Simulation summary

Formula & Symmetry & System & Functional & Remark & Result & experimental value \\
\hline
InCrO2 & C2/m & - & MS-B86bl & - & electronic DOS in a window of about ±0.4 eV centered on the Fermi energy 0.066 states/eV per atom; maximum atom-resolved spin moment 2.815 Bohr magnetons & - \\
V2Re2Se5Te3 & P3m1 & - & r2SCAN+D3(BJ) & - & electronic DOS in a window of about ±0.4 eV centered on the Fermi energy 0.523 states/eV per atom; spin polarization near the Fermi level 32.15 % & - \\
CaCoCu₄O₆ & Pmm2 & - & vdW-DF-cx & - & electronic DOS in a window of about ±0.4 eV centered on the Fermi energy 0.569 states/eV per atom; spin polarization near the Fermi level -23.81 %; maximum atom-resolved spin moment 2.293 Bohr magnetons & - \\
HfZrTiN$_3$ & P2$_1$/m & - & LDA & - & electronic DOS in a window of about ±0.4 eV centered on the Fermi energy 0.354 states/eV per atom & - \\
CsUTiTe$_5$ & Pmma & (001)-plane biaxial strain: +1.6% & PBEsol & - & electronic DOS in a window of about ±0.4 eV centered on the Fermi energy 0.920 states/eV per atom; spin polarization near the Fermi level 61.88 %; maximum atom-resolved spin moment 1.738 Bohr magnetons; direction-averaged in-plane stress σ$_{ip}$ (positive for tension) 0.961 GPa & - \\
Sr$_2$CaIrS$_6$ & P2$_1$/c & - & r2SCAN+rVV10 & - & electronic DOS in a window of about ±0.4 eV centered on the Fermi energy 0.614 states/eV per atom & - \\
Pt3SeS3Te2 & P3m1 & P3m1 order with 33% unlike pairs & vdW-DF-C09 & - & electronic DOS in a window of about ±0.4 eV centered on the Fermi energy 0.326 states/eV per atom & - \\
Ba$_4$Sn$_2$Sb$_5$ & P2/m & - & PBEsol & - & electronic DOS in a window of about ±0.4 eV centered on the Fermi energy 0.448 states/eV per atom & - \\
MnRhPd$_6$ & P4/mmm & - & r2SCAN & doubtful & electronic DOS in a window of about ±0.4 eV centered on the Fermi energy 1.155 states/eV per atom; isotropic shear modulus μ (Hill approximation) 59.85 GPa; polycrystalline Young's modulus (Hill) 161.5 GPa; elastic stiffness constant C$_{11}$ 288.9 GPa; elastic stiffness constant C$_{12}$ 97.06 GPa; elastic stiffness constant C$_{13}$ 154.7 GPa & - \\
Sb$_3$AsSe$_3$ & R$\bar{3}$m & lattice fixed to that of Sb$_3$AsTe$_3$ & r2SCAN+D3(BJ) & - & electronic DOS in a window of about ±0.4 eV centered on the Fermi energy 0.134 states/eV per atom & - \\
URh2Si2 & Fmmm & - & PBEsol & - & electronic DOS in a window of about ±0.4 eV centered on the Fermi energy 1.512 states/eV per atom; maximum atom-resolved spin moment 1.652 Bohr magnetons & URh2Si2 (I4/mmm): ordered moment 1.96 μB (powder, for U, 4.2 K, neutron diffraction) \\
ordered Ta$_{0.5}$Nb$_{0.5}$WCo$_4$ & P3m1 & ε = -4.5% along [1$\bar{1}$00], all other strain components zero & HISS+SOC & - & electronic DOS in a window of about ±0.4 eV centered on the Fermi energy 0.616 states/eV per atom & - \\
NbWC$_2$ & Pmm2 & - & PBEsol & - & electronic DOS in a window of about ±0.4 eV centered on the Fermi energy 0.520 states/eV per atom & - \\
MoReTe$_4$ & P2$_1$/m & - & LDA & - & electronic DOS in a window of about ±0.4 eV centered on the Fermi energy 0.464 states/eV per atom & - \\
V9O17 & P-1 & -0.75% biaxial strain in the (001) plane & r2SCAN & doubtful: the cells may differ in a second way, such as a distortion that only some of them made, so their differences needn't come from the stated change & electronic DOS in a window of about ±0.4 eV centered on the Fermi energy 0.397 states/eV per atom; maximum atom-resolved spin moment 1.224 Bohr magnetons; strain-induced change in total energy 2.187 meV atom⁻¹ & - \\
ordered HfSe$_{1.8}$Te$_{0.2}$ & P3m1 & (0001)-plane biaxial strain: +1% & r2SCAN+D3(BJ) & - & electronic DOS in a window of about ±0.4 eV centered on the Fermi energy 0.148 states/eV per atom; strain-induced change in total energy 2.150 meV atom⁻¹; direction-averaged in-plane stress σ$_{ip}$ (positive for tension) 1.373 GPa & - \\
Ca$_2$Cu$_2$BiSb & P$\bar{4}$m2 & - & optB86b-vdW & - & electronic DOS in a window of about ±0.4 eV centered on the Fermi energy 0.076 states/eV per atom & - \\
CuCoBr$_2$I$_2$ & P1 & - & r2SCAN+rVV10 & - & electronic DOS in a window of about ±0.4 eV centered on the Fermi energy 0.839 states/eV per atom; maximum atom-resolved spin moment 2.508 Bohr magnetons & - \\
NbWSe5 & P21/m & +0.8% biaxial strain in the (100) plane & rev-vdW-DF2 & - & electronic DOS in a window of about ±0.4 eV centered on the Fermi energy 0.234 states/eV per atom; strain-induced change in total energy 1.137 meV atom⁻¹; direction-averaged in-plane stress σ$_{ip}$ (positive for tension) 1.107 GPa & - \\
AgAu7CuSn2 & Cm & -1.5% uniaxial strain along [100] & HSE06 & - & electronic DOS in a window of about ±0.4 eV centered on the Fermi energy 0.268 states/eV per atom; strain-induced change in total energy 0.312 meV atom⁻¹; uniaxial stress σ (positive in tension) -0.423 GPa & - \\
AgBiTe2 & P4/mmm & - & r2SCAN+rVV10 & - & electronic DOS in a window of about ±0.4 eV centered on the Fermi energy 0.431 states/eV per atom; total-energy difference E − E_R3m -77.36 meV atom⁻¹ & - \\
Sc2HfZr2Co2 & P1 & -1% uniaxial strain along [100] & r2SCAN & - & electronic DOS in a window of about ±0.4 eV centered on the Fermi energy 1.071 states/eV per atom; strain-induced change in total energy 0.520 meV atom⁻¹; uniaxial stress σ (positive in tension) -0.980 GPa & - \\
MoGa$_2$ & P6$_2$22 & (0001)-plane biaxial strain: -1.5% & r2SCAN & - & electronic DOS in a window of about ±0.4 eV centered on the Fermi energy 0.388 states/eV per atom; strain-induced change in total energy 9.427 meV atom⁻¹; direction-averaged in-plane stress σ$_{ip}$ (positive for tension) -5.446 GPa & - \\
Nb$_6$Ti$_7$ & R$\bar{3}$m & - & PBEsol & - & electronic DOS in a window of about ±0.4 eV centered on the Fermi energy 1.494 states/eV per atom & - \\
Ti$_2$AsPSe$_8$ & C2/m & (001)-plane biaxial strain: -1.2% & r2SCAN+D3(BJ) & - & electronic DOS in a window of about ±0.4 eV centered on the Fermi energy 0.342 states/eV per atom; strain-induced change in total energy 1.679 meV atom⁻¹; direction-averaged in-plane stress σ$_{ip}$ (positive for tension) -0.935 GPa & - \\
Pd$_2$Ni & Pnma & in the ferromagnetic phase & r2SCAN-L & - & electronic DOS in a window of about ±0.4 eV centered on the Fermi energy 1.287 states/eV per atom; spin polarization near the Fermi level -54.93 %; maximum atom-resolved spin moment 0.898 Bohr magnetons & - \\
LaFe$_4$Al$_8$ & I4/mmm & (001)-plane biaxial strain: -2.25% & PBEsol & - & electronic DOS in a window of about ±0.4 eV centered on the Fermi energy 0.632 states/eV per atom; spin polarization near the Fermi level -28.62 %; maximum atom-resolved spin moment 1.380 Bohr magnetons; magnetocrystalline anisotropy energy E$_{MCA}$ (positive favors an easy axis) -0.091 meV atom⁻¹; volumetric magnetocrystalline anisotropy K$_{mc}$ (positive for easy axis, negative for easy plane) -1.031 MJ/m³; element-resolved orbital moment for the most magnetic element 0.046 Bohr magnetons & - \\
TaPt$_4$S$_6$Se$_4$ & P3m1 & - & LAK & - & electronic DOS in a window of about ±0.4 eV centered on the Fermi energy 0.179 states/eV per atom & - \\
Hf4NbWN6 & Amm2 & - & rev-vdW-DF2 & - & electronic DOS in a window of about ±0.4 eV centered on the Fermi energy 0.319 states/eV per atom & - \\
Pb$_5$Se$_6$ & R$\bar{3}$m & - & rev-vdW-DF2 & - & electronic DOS in a window of about ±0.4 eV centered on the Fermi energy 0.496 states/eV per atom & - \\
Ti$_{12}$CO$_3$N$_2$ & Cmm2 & at 10 gigapascals & LDA & - & electronic DOS in a window of about ±0.4 eV centered on the Fermi energy 0.534 states/eV per atom & - \\
Hf$_2$TiPd$_2$Ni$_2$Bi$_4$ & Pm & at 8 gigapascals & PBEsol & - & electronic DOS in a window of about ±0.4 eV centered on the Fermi energy 0.569 states/eV per atom & - \\